tetragonal Al2Ti3Y3C2 (No. 99) | PBE | atomic volume: 18.8 Å³/atom
KAgTe (P4/nmm), +1.5% uniaxial strain along [100], other dimensions held | HSE03 | calculated minimum direct band gap: 1.393 eV
trigonal Se (selenium) (No. 152) | LDA | calculated bandgap: 0.36 eV; vs experiment: band gap = 1.8 eV (298 K)
zinc-blende GaAs (F-43m) | vdW-DF-cx (remark: without LO-TO splitting) | highest-frequency Γ mode without LO–TO splitting: 262 cm-1; vs experiment: highest zone-centre phonon = 269.1 cm⁻¹ (polycrystal, 295 K, micro-Raman)